PdAs2O6 (No. 162) / PBEsol+DMFT at 600 K / relative spectral weight of the magnetic ions at the poorer edge of that gap 58 %
HfTiMn2Al2 (Imm2) / r2SCAN / average volume per atom 16 A^3/atom
LaPdSi3 (I4mm) / PBE / D_calc 5.90 g/cc / energy above the lowest-energy combination of other phases -19 meV per atom / cohesive energy 5.05 eV/atom / D(EF) 0.28 per eV per atom
NaGa2H7 (No. 7) / r2SCAN / average volume per atom 15 A^3/atom
ZnMnPN3 (Cc) / r2SCAN+rVV10 / largest local moment 3.85 Bohr magnetons / μ0M 0.00 T / energy of the lowest non-ferromagnetic order relative to the ferromagnetic state -141.6 meV per magnetic atom
PtPb2 (Fm-3m) / r2SCAN+rVV10 / total magnetic moment per atom 0.0 Bohr magnetons per atom
BaPdSn2 (No. 63) / r2SCAN / average volume per atom 28 A^3/atom
Ba3RhSe5 (No. 193), non-spin-polarized / r2SCAN / D_calc 5.96 g/cc / cohesive energy 4.33 eV/atom / D(EF) 0.07 per eV per atom
Na2ZnSiTe4 (No. 125) / HSEsol / calculated min. direct gap 1.36 eV / calculated band gap including spin-orbit coupling 1.03 eV / D_calc 4.91 g/cc / energy above the lowest-energy combination of other phases 39 meV per atom
Mn2Rh4AlSn (No. 123) / r2SCAN / total magnetic moment per atom 1.2 Bohr magnetons per atom
CsMo3Te6 (No. 2) / r2SCAN+rVV10 / calculated Eg 0.0 eV
GdBO3 (No. 2) / r2SCAN / largest local moment 6.86 Bohr magnetons / μ0M 0.00 T / energy of the lowest non-ferromagnetic order relative to the ferromagnetic state -1 meV per magnetic atom; vs observed: GdBO3 (C2/c): saturation moment per atom = 1.32 μB (powder, 2 K, magnetisation saturated in 9 T)
cubic PbHfO3 (Pm-3m) / HSE06 with spin-orbit coupling / calculated Eg 3.1 eV; vs observed: PbHfO3 (perovskite, Pbam): band gap = 3.4 eV (optical measurement)
příbramite (CuSbSe2) (Pnma) / HSE06 / calculated Eg 0.9 eV; vs observed: band gap = 1.09 eV
Ni3MnFe2O8 (No. 166) / r2SCAN / D_calc 5.59 g/cc / energy above the lowest-energy combination of other phases -11 meV per atom / cohesive energy 5.11 eV/atom
NaNbMo2Se3 (No. 11) / HSE06 / calculated Eg 0.0 eV